First-principles data

## chalcopyrite magnesium silicon arsenide, -3% equibiaxial strain in (001)
DFT-PBEsol results
remark: without LO-TO splitting
ω_max(Γ): 394 1/cm

## Hf2WC3 (#164)
PET-OMat-S (machine-learned potential) results
remark: without LO-TO splitting
ω_max(Γ): 640 1/cm

## AlInN2 (#26)
DFT-PBEsol results
remark: without LO-TO splitting
ω_max(Γ): 708 1/cm

## TiNiCo5 (#123)
DFT-r2SCAN results
remark: doubtful; without LO-TO splitting
ω_max(Γ): 299 1/cm

## CaMg5As4 (#164)
PET-MAD-S 1.6 (machine-learned potential) results
remark: without LO-TO splitting
ω_max(Γ): 289 1/cm

## dicalcium silicate (#11)
rigid-ion Morse (force field) results
remark: doubtful; without LO-TO splitting
ω_max(Γ): 918 1/cm

## Cu2CdSiS4 (#7)
DFT-r2SCAN results
remark: without LO-TO splitting
ω_max(Γ): 514 1/cm

## Ca3Si5 (#189)
DFT-HSE06 results
remark: without LO-TO splitting
ω_max(Γ): 468 1/cm

## GaB4P4Sb (#44)
DFT-PBEsol results
remark: without LO-TO splitting
ω_max(Γ): 718 1/cm

## ilmenite-type lithium niobate (#148), -2% equibiaxial strain in (11-20)
DFT-HSE06 results
remark: without LO-TO splitting
ω_max(Γ): 815 1/cm
measured: unstrained LiNbO3 (R-3): highest zone-centre phonon 738 cm⁻¹ (powder, Raman scattering)

## Heusler FeCo2Ga, under biaxial strain of +2.4% in the (001) plane, other dimensions fixed
HSE03 results
remark: without LO-TO splitting
ω_max(Γ): 246 1/cm

## RhTeS2 (#12), +0.8% equibiaxial strain in (001)
PET-OMat-S (machine-learned potential) results
remark: without LO-TO splitting
ω_max(Γ): 335 1/cm

## pyrite-type GeN2
DFT (LDA) results
remark: without LO-TO splitting
ω_max(Γ): 1031 1/cm

## ZrFeNiSi2 (#119)
MACE-MPA-0 (machine-learned potential) results
remark: without LO-TO splitting
ω_max(Γ): 418 1/cm

## CdHg2SeTe2 (#156)
PET-OMat-S (machine-learned potential) results
remark: without LO-TO splitting
ω_max(Γ): 153 1/cm

## Mg3CdO4 (#47), under uniaxial strain of +1.5% in the [100] direction
DFT-r2SCAN results
remark: without LO-TO splitting
ω_max(Γ): 583 1/cm